AlZn2Ni3 (Cmmm) | GGA-PBEsol | formation energy -0.40 eV per atom
ZrCa6O8 (Fm-3m) | GGA-PBEsol | formation energy -3.15 eV per atom
FeV2 (Cmcm) | MACE-MPA-0 (machine-learned potential) | volume 12.4 Å³ per atom
Mg2CuAgSb2 (P-4m2) | PET-OMAD-S (machine-learned potential) | bulk modulus 66 GPa
half-Heusler SnPtTi (F-43m) | LAK | formation energy -0.88 eV per atom
BeZnSi2Sb2P2 (C2) | GGA-PBEsol | hole mass (harmonic mean over directions) 0.190 m_e | shear modulus (Hill average) 45.37 GPa | Young's modulus (Hill average) 112.9 GPa | highest zone-centre vibration of the computed cell 509.3 cm⁻¹ | energy of mixing from BeZnSi2P4 and BeZnSi2Sb4 in the I-4 structure 74.51 meV/atom | Poisson's ratio (Hill average) 0.245
InAl2NAs2 (Imm2), -0.75% biaxial strain in the (100) plane | SOGGA | energy relative to the unstrained cell 1.237 meV/atom | mean in-plane stress, positive in tension -1.322 GPa
KSbS2 (C2/c) | r²SCAN | formation energy -0.89 eV per atom
Si2Se3O (C2) | rSCAN (remark: doubtful: it includes the strain energy of another functional's geometry) | energy of mixing from SiO2 and SiSe2 in the I-42d structure 111.4 meV/atom
Cd4AsPAt2 (I-4) | LDA (remark: doubtful: it includes the strain energy of another functional's geometry) | energy of mixing from Cd2PAt and Cd2AsAt in the I-42d structure 0.717 meV/atom
In4P3Sb (Pmm2), lattice fixed to that of In4As3Sb | PET-MAD-S 1.6 (machine-learned potential) (remark: without LO-TO splitting) | highest zone-center phonon frequency 291 cm⁻¹
SbPO4 (Cmcm) | GGA-PBEsol (remark: without LO-TO splitting) | highest zone-center phonon frequency 1033 cm⁻¹ [experiment: SbPO4 (monoclinic layered, P21/m): highest zone-centre phonon = 1053 cm⁻¹ (powder, 300 K, Raman scattering)]